r2SCAN gives FeGaF5 in Cmcm a net moment of 0.0 μB per atom.
PBE gives FeCoNi in I4mm (-1% biaxial strain in the (100) plane) a net moment of 1.6 μB per atom. In the lab, unstrained Fe0.3333Co0.3333Ni0.3333 (alloy, Fm-3m) shows a saturation moment per atom of 1.7 μB (5 K, SQUID magnetometry).